La₄N₃H₃ (P2/m, no. 10) / PET-MAD-S 1.6 (machine-learned potential) / average volume per atom 17.2 Å^3/atom
TaW₂ (Fmmm, no. 69), neutral tantalum monovacancy, under -1.2% of biaxial strain in the (001) plane ({110} on the underlying cubic axes), 36-atom cell / DFT-PBE / average outward displacement of the defect's nearest neighbors -0.037 Å / displacement d_max of the most displaced host atom 0.117 Å
1T-PtSe2 (P-3m1), under -1.5% of biaxial strain in the (0001) plane / r2SCAN+rVV10 / near-Fermi-level density of states (DOS, window half-width ≈ 0.4 eV) 0.214 states/eV per atom
ordered Cs₀.₅Rb₀.₅H (P4/mmm, no. 123) / r2SCAN+D3(BJ) / alloy formation enthalpy from the Fm-3m parent compounds CsH and RbH 13.72 meV/atom
O3-NaScO2 (R-3m), neutral Sc vacancy, 28-atom cell / LAK / total magnetic moment per cell 3 μ_B / highest spin moment of any atom 0.373 μ_B
CuInSSe (R3m), (11-20) surface, 8.0 Å film / DFT-HSE06 / theoretical E_gap 1.22 eV; vs expt.: bulk CuInSSe (alloy, I-42d): band gap 1.2 eV
rock-salt aluminium nitride, magnesium dopant on an aluminum site, 1 in 27 / SevenNet-l3i5 (machine-learned potential) / substitution energy E_sub 1.08 eV
silver orthothiophosphate (Ag₃PS₄) (Pmn2₁, no. 31), (100) surface, 3.8 Å film / HSE06@PBE / E_vac − E_VBM 6.04 eV
Bi₂Sb₂SeTe₅ (Cm, no. 8), tin dopant on a bismuth site (site 1 of 2), 1 in 6 / DFT (LDA) (remark: doubtful: it includes the strain energy of another functional's geometry) / substitution energy E_sub 0.09 eV
nickel monosilicide (NiSi) (Pmmn, no. 59) / vdW-DF-C09 / near-Fermi-level density of states (DOS, window half-width ≈ 0.2 eV) 0.273 states/eV per atom / mean Fermi speed 5.890 10⁵ m/s
In₃AsSb₂ (I-4m2, no. 119), (100) surface, 6.8 Å film / LAK / electron affinity χ 4.36 eV
β-gallium sesquioxide (C2/m, no. 12), (001) surface, 16.8 Å film / DFT (LDA) / theoretical minimum direct band gap 1.293 eV; vs expt.: bulk Ga2O3 (β, monoclinic, C2/m): smallest direct gap 4.76 eV
orthorhombic barium dichloride (Pnma, no. 62) / DFT-r2SCAN / length of lattice vector a 7.896 Å / b 4.744 Å / lattice constant c 9.464 Å / density 3.901 g/cm³ / avg. NN distance r_NN 3.126 Å / shortest interatomic distance 3.074 Å; vs expt.: a = 7.878, b = 4.736, c = 9.436 Å (polycrystal, 295 K, X-ray diffraction, on the paper's own axes), density 3.86 g/cm³ (orthorhombic, 298 K)
InAlO3 (Cm) / DFT-PBEsol / electron effective mass 0.26 m_e
Na₈HfO₆ (R-3, no. 148) / DFT-PBE (remark: doubtful) / directionally averaged hole effective mass (harmonic mean) 6.639 m_e
SnSi3 (Pmma), (100) surface, 8.0 Å film, hydrogen-capped / DFT (LDA) / electron affinity χ 3.82 eV
ordered HfS₀.₅Se₁.₅ (Pm, no. 6), tellurium dopant on a selenium site (site 1 of 3), 1 in 12 / r2SCAN+D3(BJ) / substitution energy E_sub 0.96 eV
costibite cobalt sulfoantimonide (Pmn2₁, no. 31), (100) surface, 9.0 Å film / DFT-PBE / surface energy per unit area 0.99 J/m^2
Hg2SSe (P63mc), (10-10) surface, 7.5 Å film / DFT-HSE06 / electron affinity χ 4.88 eV
low quartz (silicon(IV) oxide), (0001) surface, 11.0 Å film / DFT-PBE / E_vac − E_VBM 8.36 eV; vs expt.: SiO2 (amorphous): ionisation energy 9.4 eV
Ga₃Al₂AsSb₄ (Imm2, no. 44), (100) surface, 4.3 Å film / DFT (LDA) / electron affinity χ 4.17 eV
alpha-tin(II) oxide (P4/nmm, no. 129), two-dimensional (2D) nanosheet, 2 layers / PBE+D3(BJ) / E_vac − E_VBM 4.54 eV; vs expt.: SnO (P4/nmm): ionisation energy 4.65 eV (film, p-type, measured in air, photoelectron spectroscopy in air)
CdHg3Te4 (Pmm2), neutral Cd-on-Hg antisite (site 1 of 4), 32-atom cell / DFT-PBEsol / average outward displacement of the defect's nearest neighbors -0.006 Å / displacement d_max of the most displaced host atom 0.011 Å
ordered Hf₀.₅Zr₀.₅O₂ (C2/m, no. 12), two-dimensional (2D) nanosheet, 1 layer / rev-vdW-DF2 / electron effective mass 1.43 m_e
PbGeCSi (R3m, no. 160) / PET-OMat-S (machine-learned potential) / B_0 71 GPa
Ba₂AlSb (Amm2, no. 38), (010) surface, 7.9 Å film / PET-OMat-S (machine-learned potential) / surface energy per unit area 0.48 J/m^2
AgNiCuAl (P4mm), (110) surface, 4.1 Å film / DFT-PBEsol / WF 4.47 eV
ordered Sc₀.₅In₀.₅N (P3m1, no. 156), (11-20) surface, 7.1 Å film / HSEsol / theoretical minimum direct band gap 2.489 eV
Ca₃Zn₃B₂N₆ (I4mm, no. 107) / MACE-MPA-0 (machine-learned potential) (remark: doubtful: the cell and its end members may not have kept one structure) / alloy formation enthalpy from the P4/mmm parent compounds Ca₃BN₃ and Zn₃BN₃ 31.64 meV/atom
MoSSe (P-3m1, no. 164), two-dimensional (2D) nanosheet, 1 layer / PET-MAD-S 1.6+D3(BJ) (machine-learned potential) / cleavage energy E_cl 0.44 J/m^2
ZrSiO (P4/nmm), neutral Zr vacancy, 24-atom cell, from the pure elements / optB88-vdW (remark: doubtful: it includes the strain energy of another functional's geometry) / formation enthalpy 3.09 eV
cubic boron monoarsenide, (110) surface, 10.2 Å film / DFT (LDA) (remark: doubtful: it includes the strain energy of another functional's geometry) / surface energy per unit area 1.82 J/m^2